Computed values

Calculations on LaRhSi3 (100) (I4mm) (t_film = 6.4 Å) with optB88-vdW (remark: doubtful: it includes the strain energy of another functional's geometry) yield a surface energy σ of 1.25 J/m2.
Calculations on Nb3AsP2 (010) (Imm2) (t_film = 5.1 Å) with PBE yield a mean nearest-neighbour (NN) spacing of 2.479 Å, a film thickness (nucleus to nucleus) of 3.621 Å and a separation of the closest pair of atoms of 2.389 Å.
Calculations on CdCl2 (cadmium(II) chloride) (R-3m) with rVV10 yield a calculated E_g^dir of 3.180 eV. Measurements on it find a band gap of 6.4 eV (single crystal, near-normal-incidence reflectance).
With PBE, we obtain for a (100) surface slab of TiIrSi2 (roughly 8 angstroms thick, using the ordered phase's crystallographic axes, outermost iridium atoms replaced by cobalt) a work function φ of 4.63 eV.
Calculations on BN (boron nitride) (Fmm2) (at a (010) biaxial strain of +0.75%) with rev-vdW-DF2 yield a unit-cell parameter a of 2.531 Å, a cell parameter along the b axis of 6.560 Å and a unit cell dimension c of 4.377 Å.
Calculations on zinc blende cadmium(II) selenide (110) (t_film = 8.6 Å) with PBE0@PBE yield an electron affinity (EA) of 3.75 eV. In experiments on CdSe (hexagonal, P63mc), the electron affinity is 4.95 eV.
Calculations on HfSiC2 (R3m) with PBE yield a unit-cell parameter a of 3.316 Å, a unit cell dimension c of 16.82 Å, a density ρ of 7.168 g/cc, a mean nearest-neighbour (NN) spacing of 1.979 Å and a separation of the closest pair of atoms of 1.901 Å.
With PBE, we obtain for cubic strontium difluoride (111) (t_film = 13.3 Å) a calculated E_g^dir of 6.533 eV.
Calculations on Mg2CrMoO8 (Amm2) with WC (remark: doubtful: it includes the strain energy of another functional's geometry) yield a formation energy from the elements of -2.25 eV/atom.
With PBEsol, we obtain for TiTaCoAl3 (010) (Amm2) (t_film = 5.6 Å) a mean nearest-neighbour (NN) spacing of 2.553 Å, a film thickness (nucleus to nucleus) of 4.128 Å and a separation of the closest pair of atoms of 2.393 Å.
Calculations on a freestanding sheet of B6P5N with PBEsol (remark: doubtful: the cell and its end members may not have kept one structure) yield a mixing energy relative to isostructural BN and BP sheets of 151.5 meV/atom.
Calculations on a freestanding sheet of ordered BiSbSe0.5Te2.5 (C2/m) (1L) with SevenNet-0+D3(BJ) (machine-learned potential) yield a formation energy from the elements of -0.15 eV/atom.
Calculations on the (010) face of SiO2 (silicon dioxide) (Cc) (t_film = 4.4 Å) with Tersoff (force field) yield a surface energy σ of 2.03 J/m2. Measurements on SiO2 (phase not stated) find a mean surface energy of 0.2577 J/m² (powder, filler surface in air, sum of dispersion and polar components, gravimetric wetting measurement).
Calculations on NiO (nickel monoxide) (R-3m) with HSE06 yield a calculated maximum gap around the Fermi energy of 4.514 eV, a calculated energy separation between the highest filled and lowest empty states of 4.514 eV and a largest atomic spin magnetic moment of 1.644 Bohr magnetons. As measured, it has a band gap of 4.0 eV (powder, O K-edge x-ray emission and absorption) and an ordered moment of 2 μB (rhombohedral, for Ni, neutron diffraction).
With PBE, we obtain for Fe2CoPd (110) (P4/mmm) (t_film = 7.8 Å) a surface energy σ of 1.98 J/m2.
Calculations on ScVC2 (R-3m) with RPBE (remark: doubtful: it includes the strain energy of another functional's geometry) yield a formation energy from the elements of -0.47 eV/atom.